B₂CSe (space group I4̄2d); DFT (LDA); hole mass (harmonic mean over directions): 0.354 m_e
Ta5VSe4 (space group Cmmm); HISS (remark: doubtful: it includes the strain energy of another functional's geometry); energy of mixing from Ta3Se2 and V3Se2 in the I4/mmm structure: -30.92 meV/atom
MoHfTiSi₆ (space group P2); DFT (LDA); density of states within about 0.2 eV of the Fermi level: 0.267 states/eV per atom
WMo₃N₂ (space group Pmm2); hybrid DFT (HSE06) (remark: without LO-TO splitting); highest zone-center phonon frequency: 618 cm⁻¹
TlMoOCl₄ (space group C2); optB86b-vdW+U; theoretical band gap: 1.2 eV
Zr₂HfS₃Se₃ (space group P3m1); hybrid DFT (HSE06) (remark: doubtful: it includes the strain energy of another functional's geometry); formation energy: -1.6 eV per atom
Cd2Ge2AsP3 (space group C2), -2% uniaxial strain along [100]; SG4; energy relative to the unstrained cell: 2.064 meV/atom; uniaxial stress, positive in tension: -1.393 GPa
tetragonal perovskite NbKO₃; r2SCAN+rVV10; volume: 13 Å³ per atom [lab value: volume = 12.98 Å³/atom (diffraction)]
Ga₂TeSe (space group P6̄m2), uniaxially strained by -2.4% along [112̄0]; GW (G0W0 from r2SCAN); theoretical band gap: 1.6 eV [lab value: GaTe0.5Se0.5 (alloy, monoclinic, C2/m): band gap = 1.8 eV (nanostructure, photoluminescence)]
AuNiAg₄ (space group P4/mmm); DFT-PBEsol; formation energy: 0.1 eV per atom
Ru₃Zr₂Hf (space group P4/mmm); optB88-vdW; theoretical band gap: 0.0 eV
Pt₂Sn₃S₈Se₂ (space group P3m1), uniaxially strained by -1.5% along [112̄0]; r2SCAN+D3(BJ); volume: 22 Å³ per atom
GaNiTa (space group P6̄2m); hybrid DFT (HSE06); theoretical band gap: 0.0 eV
Ag₃YGe (space group P4mm); DFT-PBEsol; bulk modulus: 90 GPa
Ta₂Ba₂O₇ (space group Imma); hybrid DFT (HSE06); lowest optical phonon at the zone centre (negative if imaginary): -35.20 cm⁻¹
AgCsTe (space group P6₃/mmc); WC; mean electron effective mass: 0.07 electron masses